Simulation summary

Task: estimate the BEEF-vdW result for Al6P5As (C222) (under uniaxial strain of +0.8% in the [010] direction).
Answer: cell volume per atom 21.3 Å³/atom

Q: What does PET-OMat-S (machine-learned potential) give for La2Cu2SbP (P-6m2)?
A: The isotropic shear modulus μ (Hill approximation) is 49.04 GPa, the aggregate Young's modulus Y (VRH) is 122.6 GPa, the VRH Poisson's ratio is 0.250, the longitudinal sound velocity vl (polycrystalline) is 4.633 km/s, the transverse wave speed cT in a polycrystalline solid is 2.676 km/s and the elastic Debye temperature θD is 313.1 K.

Task: estimate the LAK result for RuNiP (F-43m).
Answer: electronic density of states near the Fermi level (within about 0.4 eV) 0.512 states/eV per atom

Task: estimate the RPA@r²SCAN result for MoZn2Al (P4/mmm).
Answer: formation energy -0.09 eV/atom

Q: What does GLLB-SC give for Cs2TlVSe4 (I-42m)?
A: The computed direct gap Eg,dir is 2.784 eV.

Q: What does AM05 give for MgZrCd (P4/nmm)?
A: The formation energy is -0.15 eV/atom.

Q: What does PET-OMat-S (machine-learned potential) give for InO (Immm)?
A: The orientation-averaged phonon thermal conductivity at 300 K is 16.80 W/(m·K) and the average lattice thermal conductivity of the isotopically pure crystal at 300 K is 16.82 W/(m·K).

Task: estimate the r²SCAN+SOC result for chalcopyrite magnesium germanium phosphide.
Answer: computed band gap Eg 1.73 eV
When MgGeP2 (sphalerite, F-43m) is measured, the band gap is 2.0 eV.

Task: estimate the r²SCAN result for MgZnO2 (P3m1) (superlattice with 3/3 periodicity).
Answer: orientation-averaged phonon thermal conductivity at 300 K 29.86 W/(m·K), lattice thermal conductivity perpendicular to the c axis at 300 K 37.87 W/(m·K), lattice contribution to the c-axis thermal conductivity at 300 K 13.84 W/(m·K) and average lattice thermal conductivity of the isotopically pure crystal at 300 K 32.30 W/(m·K)

Task: estimate the r²SCAN result for YAg (P63/mmc).
Answer: B0 61 GPa
In experiments on YAg (Pm-3m), the bulk modulus is 70.1 GPa (single crystal, from measured single-crystal elastic constants).

Task: estimate the r²SCAN result for lead(II,IV) oxide (Pb3O4) (Pbam) (+1.5% biaxial strain in (100), no Poisson relaxation) (remark: without LO-TO splitting).
Answer: highest-frequency Γ mode without LO–TO splitting 506 cm^-1
When unstrained Pb3O4 (minium, P42/mbc) is measured, the highest zone-centre phonon is 548 cm⁻¹ (powder, 295 K, micro-Raman).

Q: What does HSE06 give for Ir2Ni (P-3m1) (+2% [11-20] uniaxial strain, lateral dimensions fixed)?
A: The electronic density of states near the Fermi level (within about 0.2 eV) is 0.522 states/eV per atom, the spin polarization ratio near the Fermi energy is 10.87 %, the maximum local spin moment is 1.281 Bohr magnetons, the strain energy is 9.186 meV/atom and the uniaxial stress (+ tensile, − compressive) is 10.64 GPa.

Task: estimate the HSE06 result for Sc6Bi3TeSe2 (C2/m).
Answer: softest optical mode frequency at q = 0 (negative if unstable) 53.91 cm^-1

Task: estimate the r²SCAN+D3(BJ)-ATM result for Lu2BiSbO8 (C2).
Answer: formation energy -2.40 eV/atom

Q: What does SevenNet-l3i5 (machine-learned potential) give for InGa2N2As (P3m1) (+3.6% biaxial strain in the (10-10) plane, other dimensions held)?
A: The softest optical mode frequency at q = 0 (negative if unstable) is 58.24 cm^-1.

Task: estimate the r²SCAN result for Na2LaO6I (R-3) (under biaxial strain of -2% in the (11-20) plane).
Answer: lattice constant c 13.82 Å, density ρ 5.025 g cm⁻³, average nearest-neighbor distance 2.009 Å, minimum first-shell distance around La 2.348 Å, distance from lanthanum to the furthest atom in its first coordination sphere 2.394 Å and out-of-plane strain normal to (11-20) 1.452 %